How well do first-principles methods describe CsSmCdSe3 (Cmcm)?

Volume. Experiment gives 31.66 Å³/atom (153 K, diffraction). Calculations give 32.26 Å³/atom with optB88-vdW, 31.34 Å³/atom with DFT (PBEsol), 31.86 Å³/atom with rev-vdW-DF2, 32.73 Å³/atom with r2SCAN-L, 31.52 Å³/atom with vdW-DF3-opt2, 31.33 Å³/atom with vdW-DF-cx, 33.77 Å³/atom with DFT (PBE), 32.94 Å³/atom with DFT (r2SCAN), 33.18 Å³/atom with PBE0, 33.28 Å³/atom with hybrid DFT (HSE06), 31.65 Å³/atom with HSEsol, 29.81 Å³/atom with DFT (LDA), 36.44 Å³/atom with BLYP and 32.55 Å³/atom with SCAN.

Density. In the lab it is 5.529 g/cm³ (orthorhombic, 153 K, calculated from X-ray cell). Calculations give 5.31 g/cm³ with DFT (r2SCAN), 5.18 g/cm³ with DFT (PBE) and 5.5 g/cm³ with r2SCAN+rVV10.